formula & space group & system & method & remark & result & experimental value \\
\hline
wurtzite AlN with Ca on 33.3% of the cation sites and V on 16.7% of the cation sites & - & stress-free, one quasi-random Al24Ca16V8N48 cell & DFT-LDA & not checked against measurements & lattice constant a 3.292 Å; lattice constant c 5.269 Å & - \\
rutile-type TiO2 with 1 substitutional Mg on the Ti sublattice and 1 vacancy on the O sublattice per 8-formula-unit cell & - & lowest arrangement found, (110) film clamped to the lattice of RuO2, space group P1, the ideal rutile cell's axes a ≤ b & r²SCAN+rVV10 & not checked against measurements; for one orientation of the dopants & lattice constant a 4.503 Å; lattice constant b 4.507 Å; lattice constant c 3.106 Å; volume per formula unit 31.49 Å³; largest deviation of a cell angle from 90° 2.4 degrees & - \\
rutile cell of 8 TiO2 formula units in which 4 Al and 4 Ta occupy Ti sites & - & lowest arrangement found, stress-free, space group P-421m, the ideal rutile cell's axes a ≤ b & GGA-PBEsol & not checked against measurements & lattice constant a 4.575 Å; lattice constant b 4.575 Å; lattice constant c 2.961 Å; volume per formula unit 30.98 Å³ & - \\
rock salt AlN with Yb on 8.33% of the cation sites & - & stress-free, one quasi-random Al44Yb4N48 cell & GGA-PBEsol & not checked against measurements & lattice constant a 4.127 Å & - \\
wz-ZnO with a cation-site Cd concentration of 8.33% & - & stress-free, one quasi-random Zn44Cd4O48 cell & DFT-LDA & not checked against measurements & lattice constant a 3.218 Å; lattice constant c 5.190 Å & - \\
layered hexagonal (held flat) GaN with Lu on 8.33% of the cation sites & - & clamped to the wurtzite phase's (0001) plane at 0% biaxial strain, one quasi-random Ga44Lu4N48 cell & GGA-PBEsol & not checked against measurements & lattice constant a 3.226 Å; lattice constant c 5.085 Å & - \\
layered hexagonal (held flat) Al0.75Sc0.25N with Ga on 33.3% of the cation sites & - & stress-free, one quasi-random Al20Ga16Sc12N48 cell & DFT-LDA & - & lattice constant a 3.383 Å; lattice constant c 4.336 Å & - \\
50% Zr-substituted polar orthorhombic HfO2 (Pca21) with layer-by-layer dopant filling of adjacent cation planes normal to a & - & stress-free, Hf16Zr16O64 cell & DFT-LDA & - & lattice constant a 5.198 Å; lattice constant b 4.996 Å; lattice constant c 5.013 Å & - \\
Lu-doped layered hexagonal Ga0.75Sc0.25N (4.17% of cation sites, layers held flat) & - & stress-free, one quasi-random Ga34Sc12Lu2N48 cell & GGA-PBEsol & not checked against measurements & lattice constant a 3.442 Å; lattice constant c 4.572 Å & - \\
γ-titanium aluminide & - & - & GGA-PBEsol & - & lattice constant a 2.795 Å; lattice constant c 4.038 Å & TiAl (tetragonal P4/mmm): a = 2.831, c = 4.067 Å (phase in multiphase Ta-doped Ti-Al alloy, XRD Rietveld refinement) \\
Pca2_1 Hf0.5Zr0.5O2:(Y,Sc) with 3.12% Y and 3.12% Sc on the cation sublattice and 1.56% charge-compensating V_O on the O sublattice & - & stress-free, one quasi-random Hf15Zr15YScO63 cell & r²SCAN & not checked against measurements & lattice constant a 5.267 Å; lattice constant b 5.061 Å; lattice constant c 5.099 Å & - \\
Y-doped layered hexagonal Ga0.75Sc0.25N (2.08% of cation sites, layers held flat) & - & stress-free, one quasi-random Ga35Sc12YN48 cell & GGA-PBEsol & not checked against measurements & lattice constant a 3.433 Å; lattice constant c 4.571 Å & - \\
GaN in the sodium chloride structure with Zn occupying 6.25% of the cation positions and 2.08% of the N positions left vacant to balance the charge & - & stress-free, one quasi-random Ga45Zn3N47 cell & DFT-LDA & not checked against measurements & lattice constant a 4.194 Å & - \\
rutile cell of 8 TiO2 formula units in which 1 Mg and 1 W occupy Ti sites & - & lowest arrangement found, stress-free, space group P1, the ideal rutile cell's axes a ≤ b & r²SCAN+rVV10 & not checked against measurements & lattice constant a 4.611 Å; lattice constant b 4.611 Å; lattice constant c 2.974 Å; volume per formula unit 31.61 Å³; largest deviation of a cell angle from 90° 0.3 degrees & - \\
rutile TiO2 with 1 In for Ti and 1 Ta for Ti in 8 formula units & - & lowest arrangement found, stress-free, space group P1, the ideal rutile cell's axes a ≤ b & r²SCAN+rVV10 & not checked against measurements; functionals give different space groups & lattice constant a 4.651 Å; lattice constant b 4.651 Å; lattice constant c 3.008 Å; volume per formula unit 32.53 Å³; largest deviation of a cell angle from 90° 0.6 degrees & - \\
wz-AlN with a cation-site B concentration of 12.5% & - & stress-free, one quasi-random Al42B6N48 cell & GGA-PBEsol & not checked against measurements & lattice constant a 3.047 Å; lattice constant c 4.885 Å & - \\
Zr2PdSb3 & P-4m2 & - & r²SCAN & - & lattice constant a 3.953 Å; lattice constant c 8.656 Å & - \\
perovskite SrHfO3:Ga,F (1 Ga_Hf + 1 F_O per 8 f.u.) & - & lowest arrangement found, stress-free, space group P1, pseudocubic axes a ≤ b ≤ c & DFT-LDA & not checked against measurements & lattice constant a 4.012 Å; lattice constant b 4.013 Å; lattice constant c 4.032 Å; volume per formula unit 64.92 Å³; mean bond angle at the anions that join octahedra 156.5 degrees; largest deviation of a cell angle from 90° 0.3 degrees & - \\
layered hexagonal (held flat) Al0.75Sc0.25N with Y on 8.33% of the cation sites & - & stress-free, one quasi-random Al32Sc12Y4N48 cell & GGA-PBEsol & not checked against measurements & lattice constant a 3.460 Å; lattice constant c 4.327 Å & - \\
rutile TiO2 & - & (100) film clamped to the lattice of RuO2, space group Pnn2, the ideal rutile cell's axes & r²SCAN+rVV10 & not checked against measurements & lattice constant a 4.558 Å; lattice constant b 4.466 Å; lattice constant c 3.106 Å; volume per formula unit 31.61 Å³ & - \\
B-doped layered hexagonal GaN (4.17% of cation sites, layers held flat) & - & stress-free, one quasi-random Ga46B2N48 cell & r²SCAN+rVV10 & not checked against measurements & lattice constant a 3.252 Å; lattice constant c 4.842 Å & - \\
Nb3B3C & Cmcm & axes c < a < b & r²SCAN & - & lattice constant a 3.266 Å; lattice constant b 28.695 Å; lattice constant c 3.130 Å & a = 3.265, b = 28.71, c = 3.128 Å (diffraction, on the paper's own axes) \\
Ca and Zr co-doped wurtzite AlN (16.7% and 16.7% of cation sites, respectively) & - & (0001) film at +3% biaxial strain, one quasi-random Al32Ca8Zr8N48 cell & r²SCAN & not checked against measurements & lattice constant a 3.409 Å; lattice constant c 4.995 Å & - \\
Ca and Si co-doped wurtzite Al0.75Sc0.25N (2.08% and 2.08% of cation sites, respectively) & - & stress-free, one quasi-random Al34Sc12SiCaN48 cell & GGA-PBEsol & not checked against measurements & lattice constant a 3.232 Å; lattice constant c 5.013 Å & - \\
layered hexagonal (held flat) AlN with compensating vacancies on 4.17% of the cation sites and compensating vacancies on 4.17% of the N sites & - & stress-free, Al46N46 cell & r²SCAN & - & lattice constant a 3.301 Å; lattice constant c 4.146 Å & - \\
anatase TiO2:Gd,F (1 Gd replacing Ti, 1 F replacing O, 8-formula-unit cell) & - & lowest arrangement found, stress-free, space group Cm, the ideal anatase cell's axes a ≤ b & r²SCAN+rVV10 & not checked against measurements & lattice constant a 3.772 Å; lattice constant b 3.806 Å; lattice constant c 10.113 Å; volume per formula unit 36.30 Å³; largest deviation of a cell angle from 90° 1.0 degrees & - \\
Pca2_1 ZrO2:Sn with 3.12% Sn on the cation sublattice and 1.56% uncompensated O vacancies on the O sublattice & - & stress-free, one quasi-random Zr31SnO63 cell & r²SCAN & not checked against measurements & lattice constant a 5.298 Å; lattice constant b 5.065 Å; lattice constant c 5.107 Å & - \\
Sr3Hf2O7 in the Ruddlesden-Popper structure & - & (001) film at 0% biaxial strain, space group Cmc21, the ideal Ruddlesden-Popper cell's axes a ≤ b & GGA-PBEsol & not checked against measurements & lattice constant a 4.080 Å; lattice constant b 4.080 Å; lattice constant c 20.754 Å; volume per formula unit 172.76 Å³; mean bond angle at the anions that join octahedra 158.2 degrees & - \\
wurtzite Zn0.67Mg0.33O with S on 2.08% of the anion sites & - & stress-free, one quasi-random Zn32Mg16O47S cell & HSE & not checked against measurements & lattice constant a 3.267 Å; lattice constant c 5.201 Å & - \\
Pca2_1 Hf0.5Zr0.5O2:(Al,Y) with 6.25% Al and 6.25% Y on the cation sublattice and 3.12% charge-compensating V_O on the O sublattice & - & stress-free, one quasi-random Hf14Zr14Al2Y2O62 cell & r²SCAN & not checked against measurements & lattice constant a 5.250 Å; lattice constant b 5.060 Å; lattice constant c 5.077 Å & - \\
a (100) superlattice of rutile TiO2 and HfO2 & - & 2 and 2 cation planes in turn, stress-free, space group Pc, the ideal rutile cell's axes & GGA-PBEsol & not checked against measurements & lattice constant a 4.704 Å; lattice constant b 4.700 Å; lattice constant c 3.124 Å; volume per formula unit 34.54 Å³; largest deviation of a cell angle from 90° 0.2 degrees & - \\
perovskite SrTiO3:La,Al (1 La_Sr + 1 Al_Ti per 8 f.u.) & - & one quasi-random cell, stress-free, space group P1, pseudocubic axes a ≤ b ≤ c & GGA-PBEsol & not checked against measurements & lattice constant a 3.869 Å; lattice constant b 3.878 Å; lattice constant c 3.879 Å; volume per formula unit 58.22 Å³; mean bond angle at the anions that join octahedra 169.8 degrees; largest deviation of a cell angle from 90° 0.1 degrees & - \\